Simulation summary

With MACE-MPA-0 (machine-learned potential), we obtain for Ag3Co5 (No. 25) a volume of 13.7 Å³ per atom.

Calculations on LaAsO4 (No. 141) (-1% biaxial strain in the (001) plane) with DFT (PBEsol) yield a volume of 14.8 Å³ per atom.

Measurements on SnSe (Fm-3m) at ambient pressure find a volume of 27.27 Å³/atom (diffraction). With r2SCAN+rVV10, we obtain for β-SnSe (at 2 GPa) a volume of 25.2 Å³ per atom.

Calculations on ordered In0.25Ga0.75P (No. 156) (-1% biaxial strain in the (10-10) plane) with rev-vdW-DF2 yield a volume of 21.5 Å³ per atom.

With PET-OMat-S (machine-learned potential), we obtain for Nb4Co3Ni3Ti2 (Pm) a volume of 13.9 Å³ per atom.

With rVV10, we obtain for YPdAl5 (No. 123) (-0.5% uniaxial strain along [100]) a volume of 18.6 Å³ per atom.

As measured, unstrained CuAlSe2 (I-42d) has a volume of 21.54 Å³/atom (diffraction). With DFT (PBEsol), we obtain for chalcopyrite CuAlSe2 (No. 122) (-0.5% uniaxial strain along [001]) a volume of 21.3 Å³ per atom.

Calculations on GdPdGa (P-62m) with r2SCAN meta-GGA yield a volume of 20.0 Å³ per atom.

Calculations on GeSiC3 (No. 160) with rev-vdW-DF2 yield a volume of 10.6 Å³ per atom.

Calculations on PbSnSe2 (P4/mmm) with PET-OMAD-S (machine-learned potential) yield a volume of 27.4 Å³ per atom.

Calculations on KCrTeO6 (No. 149) (at 5 GPa) with r2SCAN meta-GGA yield a volume of 13.4 Å³ per atom.

Calculations on Sn2MnSe3S3 (No. 8) with rVV10 yield a volume of 23.7 Å³ per atom.